| Formula | Symmetry | System | Theory | Remark | Result | lab value |
|---|---|---|---|---|---|---|
| Cd6SeTe5 | R3 | - | HSE | - | calculated band gap 1.5 eV | - |
| 2H-CuAlO2 | P63/mmc | +1.6% biaxial strain in the (10-10) plane | HSEsol | - | calculated smallest direct gap 3.862 eV; energy relative to the unstrained cell 7.778 meV/atom; mean in-plane stress, positive in tension 7.757 GPa | - |
| tungstenite (tungsten disulphide) | P63/mmc | +2.25% uniaxial deformation along [11-20] | GFN1-xTB (tight binding) | - | energy relative to the unstrained cell 4.911 meV/atom; uniaxial stress, positive in tension 3.993 GPa | - |
| TiHf3SSe7 | P3m1 | - | HSE06+D3(BJ) | - | volume 22 Å³ per atom | - |
| Y2Si | I4/mcm | - | GGA-PBEsol | - | elastic constant C33 91.52 GPa; elastic constant C44 43.34 GPa; Drude plasma energy (mean over directions) 3.171 eV; Drude plasma energy (in the basal plane) 3.020 eV; Drude plasma energy (along c) 3.452 eV; resistivity times mean free path, ρλ (mean over directions) 15.20 10⁻¹⁶ Ω m² | - |
| HfPtNiZn | Imm2 | - | HSE | - | calculated band gap 0.0 eV | - |
| Zr4AsC2S | P-6m2 | on the lattice of Zr4AsN2S | HSE | - | density of states within about 0.2 eV of the Fermi level 0.327 states/eV per atom | - |
| FeMn | Pm-3m | - | LDA (VWN) | - | density of states within about 0.2 eV of the Fermi level 1.262 states/eV per atom; mean Fermi velocity 2.954 10⁵ m/s; spin polarisation near the Fermi level 47.05 %; largest spin moment on one atom 1.818 μB | - |
| Ir4P4Te3S | R3 | - | GGA-PBEsol | - | lowest optical phonon at the zone centre (negative if imaginary) 106.1 cm⁻¹ | - |
| 2H-SnS2 | P-3m1 | +0.8% biaxial strain in the (10-10) plane | HSE06+D3 | - | lattice constant c 6.125 Å; density 4.276 g/cm³; mean distance to the nearest neighbour 2.551 Å; shortest distance from Sn to its first shell of neighbours 2.551 Å; longest distance from Sn to its first shell of neighbours 2.565 Å; strain normal to the (10-10) plane -0.240 % | unstrained SnS2 (1T layered, P-3m1): a = 3.65, c = 5.9 Å; unstrained SnS2 (hexagonal, P-3m1): density 4.5 g/cm³ |
| Zr3Ru3Ir3Al2In | Imm2 | - | optB86b-vdW | - | density of states within about 0.4 eV of the Fermi level 0.176 states/eV per atom | - |
| tetragonal InTe | I4/mcm | - | GGA-PBEsol | - | volume 31 Å³ per atom | InTe (Fm-3m): volume 29.22 Å³/atom (diffraction) |
| ZnY3N | Pmmm | - | HSE12s | - | calculated band gap 0.0 eV | - |
| Mn4Fe2GeSi | P-4m2 | at 16 GPa | GGA-PBEsol | - | net magnetic moment 0.5 μB per atom | - |
| LiAu2ZnAl | P3m1 | - | DFT-LDA | - | formation energy -0.4 eV per atom | - |
| La3Sn2Ga | P-3m1 | - | r²SCAN | doubtful: the cell is unstable against strain in DFT | elastic constant C11 57.13 GPa; elastic constant C12 66.17 GPa; elastic constant C13 37.01 GPa; elastic constant C33 90.39 GPa; elastic constant C44 -8.47 GPa | - |
| PdCuNiSn2 | P3m1 | - | rMS-RPBEl | - | calculated band gap 0.0 eV | - |
| K2GaBiO4 | P2/m | - | MACE-MPA-0 (machine-learned potential) | - | formation energy -1.5 eV per atom | - |
| Rb2NaCaF6 | Fm-3m | under an applied pressure of 6 GPa | HSE | - | lowest optical phonon at the zone centre (negative if imaginary) -47.17 cm⁻¹ | - |
| BS (boron monosulfide) | R3m | - | HSE | - | calculated band gap 2.9 eV | BS (rhombohedral (r-BS), R-3m): optical gap 3.1 eV (powder, absorption onset at 400 nm, p-type, UV-vis absorption) |
| Rb2Mg2H4ClF | I4/mmm | - | vdW-DF2 | - | transverse speed of sound in a polycrystal 2.906 km/s; elastic Debye temperature 375.1 K | - |
| LaSc5O9 | Cm | - | CAM-B3LYP+SOC | - | calculated band gap 7.9 eV | - |
| Na2HfBr6 | C2/m | - | GGA-PBEsol | - | mean electron effective mass 1.45 electron masses | - |
| Ba5SrO2S4 | C2/m | - | HSE | - | calculated band gap 3.1 eV | - |